Computed values

| Crystal | Symmetry | System | Method | Remark | Formation energy [eV per atom] | experiment |
|---|---|---|---|---|---|---|
| PdNi | P4mm, #99 | - | MACE-MPA-0 (machine-learned potential) | - | 0.02 | - |
| Zn3CdS3Se | R3m, #160 | - | DFT (r2SCAN) | doubtful: it includes the strain energy of another functional's geometry | -0.88 | - |
| Pb2ZrBa3O9 | P4/mmm, #123 | - | revPBE | doubtful: it includes the strain energy of another functional's geometry | -2.04 | - |
| NbPbSr2O6 | P4/mmm, #123 | - | SevenNet-l3i5 (machine-learned potential) | - | -2.21 | - |
| phosphorus pentasulfide | Fdd2, #43 | - | DFT-PBEsol | - | -0.07 | P2S5 (P-1): formation enthalpy -186 kJ/mol |
| TiCu | P4/mmm | - | DFT-PBE | - | -0.05 | TiCu (P4/nmm): formation enthalpy -22.2 kJ/mol (powder, calorimetry) |
| La4RhNi6Sb6 | Im-3m | - | DFT-PBE | - | -0.61 | - |
| Ti2WZrO8 | Pmmm, #47 | - | DFT-PBEsol | - | -2.82 | - |
| Cu5Pb2O6 | P-31m | - | DFT (LDA) | - | -0.79 | - |
| PbGe2SiTe5 | P3m1, #156 | - | DFT (LDA) | doubtful: it includes the strain energy of another functional's geometry | -0.05 | - |
| Hf2YRbO6 | P4/mmm, #123 | - | DFT (r2SCAN) | doubtful: it includes the strain energy of another functional's geometry | -3.51 | - |
| MgZn3O4 | Pm | - | revTPSS | doubtful: it includes the strain energy of another functional's geometry | -1.69 | - |
| PbMgF6 | P4/mmm, #123 | - | DFT-PBE | doubtful: it includes the strain energy of another functional's geometry | -2.31 | - |
| CrSb2 | Pnnm | - | DFT-PBE | not the ground state; doubtful: it includes the strain energy of another functional's geometry | 0.11 | - |
| zinc tin nitride | R3m, #160 | - | PBEsol+D3(BJ) | doubtful: it includes the strain energy of another functional's geometry | -0.19 | - |
| Cd3B2Si3C2 | P-6m2, #187 | - | AM05 | - | 0.74 | - |
| Si6C4SnGe | P1, #1 | - | DFT-PBEsol | doubtful: it relaxed to a cell whose proportions differ from the given one's by over 8% | 0.23 | - |
| Sr2OI2 | Cmmm | - | MACE-MPA-0+D3(BJ) (machine-learned potential) | - | -2.24 | - |
| NbZrN2 | P-3m1, #164 | - | WC | doubtful: it includes the strain energy of another functional's geometry | -1.56 | - |
| Co8PN | P-42m, #111 | - | PET-OMat-S (machine-learned potential) | - | 0.25 | - |
| CuCoOSe | R3m | - | DFT (r2SCAN) | doubtful: it includes the strain energy of another functional's geometry | -0.46 | - |
| AlInScN3 | P-3m1, #164 | - | PET-OMAD-S (machine-learned potential) | - | -1.02 | - |
| SnPbTe2 | R-3m, #166 | - | DFT-PBE | - | -0.34 | - |
| scandium aluminate | Cm, #8 | - | DFT (r2SCAN) | doubtful: it includes the strain energy of another functional's geometry | -3.45 | - |
| PbAg2 | Fm-3m, #225 | - | DFT-PBE | - | 0.29 | - |
| InCuO | Cmme | - | DFT-PBE | doubtful: it relaxed to a cell whose proportions differ from the given one's by over 8% | -0.44 | - |
| Ni7Pt2Fe2Mn | Pmm2, #25 | - | DFT-PBE | - | -0.16 | - |
| ordered In0.5Al1.5O3 | R-3, #148 | R-3 order with 50% unlike pairs | MACE-MPA-0 (machine-learned potential) | - | -2.73 | - |
| Rh3LaB2 | P6/mmm, #191 | - | DFT (LDA) | doubtful: it includes the strain energy of another functional's geometry | -0.68 | - |
| GaFe3C | Pm-3m, #221 | spins ferromagnetic | DFT-PBE | doubtful | -0.05 | - |
| ordered WSe1.75Te0.25 | Cm, #8 | - | PET-OMat-S+D3(BJ) (machine-learned potential) | - | -0.49 | - |
| NbKS3 | R3m, #160 | - | DFT (LDA) | - | -1.12 | - |